[PW91] WMo2Si6 (C222), neutral Va_W, 36 atoms per supercell, pure elements as reference (remark: doubtful: it includes the strain energy of another functional's geometry): formation energy = 2.24 eV
[GGA-PBEsol] NiAl (R-3m), (11-20) surface plane, 6.8 Å thick: mean distance to the nearest neighbour = 2.434 Å, distance between the film's outermost nuclei = 5.579 Å, shortest distance between two atoms = 2.350 Å
[PET-MAD-S 1.6 (machine-learned potential)] CdHg2Se3 (P3m1), (11-20) surface plane, 8.7 Å thick: surface energy = 0.25 J/m²
[r2SCAN+D3(BJ)-ATM] niningerite (MgS): volume = 17.4 Å³ per atom [experimental value: volume = 17.61 Å³/atom (diffraction)]
[PBEsol+U+D3] AgCu3O2 (Cmce): mean electron effective mass = 1.41 electron masses
[SevenNet-0 (machine-learned potential)] Bi2O2Se (I4/mmm), neutral Cu_i, 25 atoms per supercell, pure elements as reference: formation energy = 1.05 eV
[BLYP] RuIr (P-6m2), (11-20) surface, 8.1 Å film (remark: doubtful: it includes the strain energy of another functional's geometry): surface energy = 2.41 J/m²
[GGA-PBEsol] Sn4Se7S (P1): density = 4.890 g/cm³, mean distance to the nearest neighbour = 2.518 Å, lattice constant a = 6.709 Å, lattice constant b = 6.739 Å, lattice constant c = 8.229 Å, mean distance from S to its 2 nearest neighbours = 2.425 Å
[GGA-PBEsol] Ti2HfCN2 (I4/mmm), (110) surface plane, 6.6 Å thick: density of states within about 0.2 eV of the Fermi level = 0.279 states/eV per atom
[revPBE] SnHfO4 (I4_1md), (110) surface plane, 7.3 Å thick (remark: doubtful: it includes the strain energy of another functional's geometry): surface energy = 1.04 J/m²
[r²SCAN] zinc-blende Si0.5Ge0.5: lattice constant a = 5.558 Å
[GGA-PBE] scheelite-type CaSeO4, N_O, substitution level 1/16 (remark: doubtful: it includes the strain energy of another functional's geometry): substitution energy = 4.21 eV
[GGA-PBEsol] ordered InP0.5As0.5 (Pm): lattice constant a = 7.332 Å, lattice constant b = 4.230 Å, lattice constant c = 10.36 Å
[HSEsol] ordered Sc0.6Al0.2In0.2N (P2/m): calculated band gap = 1.98 eV
[GGA-PBEsol] ordered Hf0.5Ti0.5VO4 (C222): mean distance from Hf to its 6 nearest neighbours = 2.049 Å
[r²SCAN] Cs2MnTe2 (C2/c), neutral H interstitial, 30-atom cell: largest shift of a host atom = 0.303 Å
[PET-OMat-S (machine-learned potential)] CdSb (Pbca), (001) surface, 13.1 Å film: surface energy = 0.23 J/m²
[PBE0@PBE] Ba2HF3 (R3m), (11-20) surface plane, 6.6 Å thick: electron affinity = 0.42 eV
[GGA-PBE] CuGaW2O8 (P2), neutral Cu-on-W antisite (6-fold site), 24-atom cell: net spin moment of the cell = 0.998 μB, largest spin moment on one atom = 0.671 μB
[GGA-PBE] α-quartz GeO2 (P3_221), (0001) surface plane, 9.6 Å thick: ionization potential = 8.26 eV
[r²SCAN] B4Sb3P (P-43m): volume = 16.3 Å³ per atom
[r2SCAN+D3(BJ)] Cd2AsPSe6 (R3): density = 5.285 g/cm³, mean distance to the nearest neighbour = 2.363 Å, lattice constant a = 6.563 Å, lattice constant c = 20.33 Å, mean distance from P to its 4 nearest neighbours = 2.234 Å, mean distance from As to its 4 nearest neighbours = 2.323 Å
[PBE0] K4ZnP2 (R-3m), neutral K vacancy (10-fold site), under +1% of biaxial strain in the (0001) plane, 28-atom cell: calculated widest gap near the Fermi level = 1.333 eV, calculated gap between filled and empty levels = 0.869 eV, net spin moment of the cell = 1 μB, largest spin moment on one atom = 0.068 μB
[MACE-MPA-0 (machine-learned potential)] HfZrTi2O8 (Pm) (remark: doubtful): bulk modulus = 111 GPa